formula  symmetry  system  functional  remark  computed band gap [eV]  experimental value
Hf2ZrIn  P4/mmm  -  AM05  -  0.00  -
Hg2Pd3  C2/m  lattice parameters set to Hg2Ag3 values  HISS  -  0.00  -
Sn4Pb  I4/m  -  HSE06 hybrid DFT  -  0.00  -
stishovite (SiO2)  P42/mnm  -  HSE06 hybrid DFT  -  7.67  optical gap = 8.75 eV (single crystal, 290 K, optical absorption threshold)
RbBiSTe  R3m  -  r2SCAN meta-GGA  -  1.67  -
Ti4Ta4SiGe3  Amm2  -  DFT (PBEsol)  -  0.00  -
CuAuSb4  Fdd2  -  r2SCAN+SOC  -  0.00  -
CdZn3SeS3  Amm2  -  HSE06 hybrid DFT  -  2.14  -
KTaN2  I-42d  -  vdW-DF2  -  2.47  KTaN2 (Pbca): band gap = 2.5 eV (powder, diffuse reflectance)
BaCaPt2O6  Amm2  -  HSE06 hybrid DFT  -  2.72  -
ZrAl2Mn3  P4/mmm  -  LDA (VWN)  -  0.00  -
YAlN2  P3m1  uniaxial strain ∥ [1-100]: +3%, transverse dimensions constant  MS2  -  1.90  -
Fr2Rb2CuAg3Te4  Cm  -  HSE06 hybrid DFT  -  1.19  -
Al2NP  R3m  -  optB86b-vdW  -  0.00  -
KBaSb  P63/mmc  -  MN15  -  1.46  -
ZnHfSb  P4/nmm  -  HSE06 hybrid DFT  -  0.00  -
ordered Cs0.5K0.5Br  R-3m  P = 3 GPa  HSE12  -  6.21  -
Ga5PN3Sb  R3m  -  HSE12s  -  0.00  -
Al2Ga2GeAs2Se  C2  -  GW (G0W0@HSE06)  -  2.00  -
Cs5K3S2Se2  Cm  -  RS-DDH  -  3.81  -
EuAgSF  P4/nmm  -  HSE06 hybrid DFT  doubtful  1.12  -
SrMgO2  I41/amd  -  DD-r2SCANH  -  6.22  -
NbRh  P4/mmm  +1.6% biaxial strain in the (100) plane  HSE06 hybrid DFT  -  0.00  unstrained NbRh (L1_0, P4/mmm): band gap = 0 eV (a metal, no gap)
HgNO2  P21/c  P = 1.5 GPa  DFT-LDA  -  1.73  -